Computed values

crystal; space group; case; theory; remark; maximum zone-center phonon frequency (no LO-TO splitting) [cm-1]; measured
HfPtS3Te; P3m1; -; optB88-vdW; without LO-TO splitting; 306; -
CdIn2SiN4; I-42m; at 15 GPa; r²SCAN; without LO-TO splitting; 865; -
Ge5SnS5Te; P3m1; -2.4% biaxial strain in the (0001) plane; rVV10; without LO-TO splitting; 298; -
TiRhCu; C2/c; -; r²SCAN; without LO-TO splitting; 285; -
MgCdHg2Se4; I-42m; -1.6% uniaxial strain along [100]; GGA-PBEsol; without LO-TO splitting; 272; -
Sr2Zn2Al; Immm; -; HSE12s; without LO-TO splitting; 265; -
Ag5Sn; C2; -3% biaxial strain in the (100) plane; GGA-PBEsol; without LO-TO splitting; 183; -
Sc4Sb3S; Cmmm; -; HSE; without LO-TO splitting; 269; -
Sr4In6O12Te; I-43m; -; MACE-MPA-0 (machine-learned potential); without LO-TO splitting; 611; -
KZrF5; Immm; -1.5% biaxial strain in the (001) plane, other dimensions held; r²SCAN; without LO-TO splitting; 601; -
CoTe; P63/mmc; -; MACE-MPA-0 (machine-learned potential); without LO-TO splitting; 228; -
YInSTe; R3m; -; MACE-MPA-0 (machine-learned potential); without LO-TO splitting; 209; -
RuAl2; I4/mmm; -2.25% uniaxial strain along [110], other dimensions held; MACE-MPA-0 (machine-learned potential); without LO-TO splitting; 436; -
Cu2ZnCl4; P-42m; on the lattice of Cu2ZnBr4; GFN1-xTB (tight binding); without LO-TO splitting; 224; -
Sn3O4; P2_1/c; -; DFT-LDA; without LO-TO splitting; 701; Sn3O4 (monoclinic, P21/c): highest zone-centre phonon 700 cm⁻¹ (film, 295 K, Raman)
In3AlSb3As; Cm; -1% uniaxial strain along [100]; r²SCAN; without LO-TO splitting; 323; -